Simulation summary

According to LDA, Ti$_{2}$SiAsTe$_{2}$ (#115) has a wavenumber of the lowest-lying optical phonon at the Brillouin zone centre (negative if imaginary) of 72.90 cm⁻¹.

According to r2SCAN, antipolar orthorhombic hafnium dioxide (+3% shear strain between [001] and [010]) has a calculated bandgap of 4.82 eV. Experiment gives unstrained HfO2 (phase not stated) a band gap of 6.0 eV.

According to r²SCAN+D3(BJ), C$_{6}$H$_{14}$Te$_{5}$ (#5) (at 3 GPa) (remark: doubtful) has a CBM effective mass of 0.69 m_e.

According to SevenNet-0 (machine-learned potential), Fe7Co (I4/mmm) has a K$_{0}$ of 94 GPa.

At the r2SCAN level, vanadium ruthenium zirconium nitride (VRu$_{5}$ZrN$_{7}$) (#160) (on the lattice of VTi5ZrN7) shows a magnetization M of 0.23 μB per atom.

According to r²SCAN+D3(BJ), niobium titanium molybdenum sulfide (NbTiMoS$_{6}$) (#156) (+1% biaxial strain in the (0001) plane) (remark: doubtful: the average over energy may be far from the value at the Fermi level itself, and can even change the other way) has a near-Fermi-level density of states (DOS, window half-width ≈ 0.2 eV) of 0.461 states/eV per atom.

At the r2SCAN level, Fe2Pd3Ni3 (Pmmm) shows a V/N of 12.7 Å³/atom.

At the SevenNet-l3i5 (machine-learned potential) level, MgLa2Co2 (Cmmm) (+2.4% uniaxial strain along [001]) (remark: doubtful: it relaxed to a cell whose proportions differ from the given one's by over 8%) shows a V/N of 23.7 Å³/atom.

At the r²SCAN+rVV10 level, InCoI3 (C2/m) (on the lattice of InMnI3) shows a calculated bandgap of 1.08 eV.

At the r2SCAN level, Sc$_{2}$Ge$_{2}$O$_{7}$ (scandium digermanate) (#15) (remark: doubtful) shows a CBM effective mass of 0.56 m_e.

According to DSH, beta-CuCNS (#160) (-1.6% uniaxial strain along [11-20]) has a calculated direct band gap of 4.821 eV. When CuCNS (rhombohedral beta-CuCNS, R3m) is measured, the smallest direct gap is 3.84 eV (film, UV-vis absorption).

At the MACE-MPA-0 (machine-learned potential) level, intermetallic Fe$_{2}$Co$_{3}$Ga (#164) (+3% biaxial strain in the (0001) plane, other dimensions held) shows a strain energy E$_{s}$ of 31.14 meV/atom and a mean in-plane stress (negative in compression) of 13.09 GPa.

At the HSE03 level, ordered Zr$_{0.75}$Ti$_{0.25}$Pd$_{3}$ (#164) shows a near-Fermi-level density of states (DOS, window half-width ≈ 0.4 eV) of 0.209 states/eV per atom.

According to PBEsol, BaRa$_{2}$Al$_{3}$Si$_{3}$H$_{3}$ (#146) has a c$_{33}$ of 67.52 GPa, a c$_{44}$ of 42.34 GPa, a ν (Hill average) of 0.202, a polycrystalline longitudinal elastic wave velocity v$_{l}$ of 4.590 km s⁻¹, an aggregate shear-wave velocity V$_{S}$ of 2.807 km s⁻¹ and a θ$_{D}$ from the mean sound velocity of 333.1 K.

According to HSE06, Ca$_{2}$UAs$_{2}$O$_{10}$ (#12) has a ⟨d⟩ from the As site to its 4 NNs of 1.686 Å.

At the r2SCAN level, ordered Rb$_{1.5}$Na$_{0.5}$AuSb (#6) (remark: doubtful) shows a reciprocal of the direction-averaged inverse hole effective mass of 1.409 m_e.

According to r2SCAN, gadolinium potassium selenide (GdKSe$_{2}$) (#166) has a c$_{44}$ of 24.85 GPa, a largest single-site spin moment (m$_{max}$) of 6.773 Bohr magnetons, a ν (Hill average) of 0.244, a polycrystalline longitudinal elastic wave velocity v$_{l}$ of 3.865 km s⁻¹, an aggregate shear-wave velocity V$_{S}$ of 2.250 km s⁻¹ and a θ$_{D}$ from the mean sound velocity of 240.1 K.

According to r2SCAN, intermetallic Co$_{3}$PtPdNi$_{7}$ (#69) has a calculated bandgap of 0.00 eV.

At the TM level, full-Heusler TiRu$_{2}$Si (+1% uniaxial strain along [110], other dimensions held) shows a near-Fermi-level density of states (DOS, window half-width ≈ 0.2 eV) of 0.020 states/eV per atom, a strain energy E$_{s}$ of 1.610 meV/atom and a uniaxial stress (tension positive) of 4.452 GPa.

According to revTPSS, NaAlSiO4 (I-4) (I-4 order with 100% unlike pairs) has a calculated bandgap of 5.18 eV.

At the BEEF-vdW level, intermetallic Fe$_{5}$Al$_{3}$ (#65) (-0.75% uniaxial strain along [001]) shows a near-Fermi-level density of states (DOS, window half-width ≈ 0.2 eV) of 1.175 states/eV per atom, a spin polarization near E$_{F}$ of -60.52 % and a largest single-site spin moment (m$_{max}$) of 2.491 Bohr magnetons.

At the HSE06+D3(BJ) level, ordered HfBr$_{2.5}$Cl$_{0.5}$ (#38) shows an E$_{f}$ of -1.71 eV per atom.

According to sX-LDA, beta-mercuric sulfide (#216) (-2.4% uniaxial strain along [111]) has a strain energy E$_{s}$ of 4.583 meV/atom and a uniaxial stress (tension positive) of -1.620 GPa.

At the MACE-MPA-0 (machine-learned potential) level, Hf4VCrN4 (Cm) (remark: without LO-TO splitting) shows a highest optical phonon frequency at Γ of 550 cm⁻¹.